First-principles data

wurtzite AlP in P63mc was studied in GW (G0W0 from PBEsol), where its calculated band gap equals 2.8 eV. Measurements on AlP (phase not stated) find a band gap of 2.45 eV (approximate).
tin tetrabromide in P21/c, monoclinic (+2.25% shear strain between [010] and [001]) was studied in optB86b-vdW, where its calculated band gap equals 2.4 eV.
B2 YZn in Pm-3m was studied in DFT (PBE), where its bulk modulus equals 61 GPa. In the lab, it shows a bulk modulus of 64.2 GPa (single crystal, from single-crystal elastic constants).
Within DFT (PBEsol), Rb2BrCl in P4/mmm (on the lattice of Cs2BrCl) is found to have a mean distance to the nearest neighbour of 3.602 Å and a mean distance from the Rb site to its 8 nearest neighbours of 3.602 Å.
NbWS3Se in P3m1, trigonal (+1% biaxial strain in the (0001) plane) was studied in optB88-vdW, where its density of states within about 0.2 eV of the Fermi level equals 0.463 states/eV per atom.
CuInCl4 in P2/m, monoclinic (at 8 GPa) was studied in B3LYP, where its calculated smallest direct gap equals 2.686 eV.
KAlGeO4 in P31c, trigonal was studied in MACE-MPA-0 (machine-learned potential), where its lowest optical phonon at the zone centre (negative if imaginary) equals -56.41 cm⁻¹.
IrCuAl in Fmmm, orthorhombic was studied in r2SCAN meta-GGA, where its calculated band gap equals 0.0 eV.
Ru2Ni in P-3m1, trigonal was studied in vdW-DF-cx, where its calculated band gap equals 0.0 eV.
silicon in C2/m, monoclinic was studied in r2SCAN meta-GGA, where its lowest optical phonon at the zone centre (negative if imaginary) equals 96.83 cm⁻¹.
Within PBEsol+D3(BJ), lanthanum in Fm-3m, cubic (at 8 GPa) is found to have a density of states within about 0.2 eV of the Fermi level of 1.541 states/eV per atom and a mean Fermi velocity of 5.883 10⁵ m/s.
Cr2VAs2I2 in C2/m (-1% biaxial strain in the (001) plane) was studied in DFT (PBEsol), where its volume equals 22 Å³/atom.
Within MACE-MPA-0 (machine-learned potential), CsCl-type ruthenium aluminide (-2.4% biaxial strain in the (001) plane) is found to have a lowest optical phonon at the zone centre (negative if imaginary) of 304.6 cm⁻¹.
TiWCP in P-6m2, hexagonal was studied in PET-MAD-S 1.6 (machine-learned potential) (remark: without LO-TO splitting), where its highest zone-center phonon equals 593 cm-1.
Within AM05, Li2Pt7Pd7 in Cm, monoclinic (+0.8% biaxial strain in the (010) plane) is found to have a density of states within about 0.4 eV of the Fermi level of 1.102 states/eV per atom.
Within r2SCAN meta-GGA, ordered GeZr0.5Ti0.5O3 in Fm-3m, cubic (remark: doubtful) is found to have a hole mass (harmonic mean over directions) of 1.564 m_e.
Within DFT (PBEsol), TaCr3VN5 in Cm, monoclinic (+2.4% uniaxial strain along [010]) is found to have a volume of 9 Å³/atom.
Na4SSe in P4/mmm was studied in r²SCAN+D3(BJ), where its electron effective mass equals 0.29 m_e.
Cs2AuGaI6 in P4/mmm, tetragonal was studied in PET-OMat-S (machine-learned potential), where its formation energy equals -0.9 eV/atom.
Within DFT (PBEsol), CoNi3Ge2Si2 in Pm, monoclinic is found to have a lattice constant a of 5.249 Å, a lattice constant b of 3.278 Å, a lattice constant c of 5.745 Å, a density of 7.333 g/cm³, a mean distance to the nearest neighbour of 2.285 Å and a β of the conventional cell of 90.17 °.
ordered NiGe0.5Si0.5 in P21/m, monoclinic (+1.6% biaxial strain in the (100) plane, other dimensions held) was studied in DFT-LDA, where its density of states within about 0.2 eV of the Fermi level equals 0.312 states/eV per atom.
ordered Hf0.5Zr0.25Ti0.25O2 in P-42m, tetragonal (-1% uniaxial strain along [110]) was studied in DFT (PBEsol), where its volume equals 11 Å³/atom.
Within revPBE, Y2Ag2MgSn in P3m1 is found to have a volume of 25 Å³/atom.
TiVGe2Si2 in F222 (-0.8% uniaxial strain along [100]) was studied in DFT (PBE), where its density of states within about 0.2 eV of the Fermi level equals 0.364 states/eV per atom, its energy relative to the unstrained cell equals 0.790 meV/atom and its uniaxial stress, positive in tension equals -2.213 GPa.
cubic ReO3 in Pm-3m (+0.5% biaxial strain in the (110) plane) was studied in WC, where its lowest optical phonon at the zone centre (negative if imaginary) equals 357.9 cm⁻¹.
Within DFT (PBE), LiAsSe2 in P4/mmm (remark: doubtful: it includes the strain energy of another functional's geometry) is found to have an energy relative to the C2/m structure of 78.61 meV/atom.
CaZnZr2O6 in P4/mmm was studied in MACE-MPA-0 (machine-learned potential), where its formation energy equals -2.6 eV/atom.
antimony trifluoride in Fm-3m, cubic was studied in HSE06@PBE, where its calculated smallest direct gap equals 5.291 eV.
15R-zinc sulphide (-2.4% uniaxial strain along [11-20]) was studied in DFT (PBEsol), where its hole mass (harmonic mean over directions) equals 0.421 m_e, its energy relative to the unstrained cell equals 3.549 meV/atom and its uniaxial stress, positive in tension equals -2.351 GPa. In the lab, unstrained ZnS (phase not stated) shows a hole mass of 0.58 m_e.
Ti3MoAl8 in Imm2, orthorhombic (+3% biaxial strain in the (001) plane, other dimensions held) was studied in DFT (PBE), where its density of states within about 0.4 eV of the Fermi level equals 0.592 states/eV per atom.
Within DFT (PBEsol), ordered Ga0.375Al0.625N in Cm, monoclinic (-1.5% biaxial strain in the (001) plane) is found to have a volume of 11 Å³/atom.
Hg6ZnSeTe6 in R3m was studied in DFT (PBEsol), where its calculated band gap equals 0.0 eV.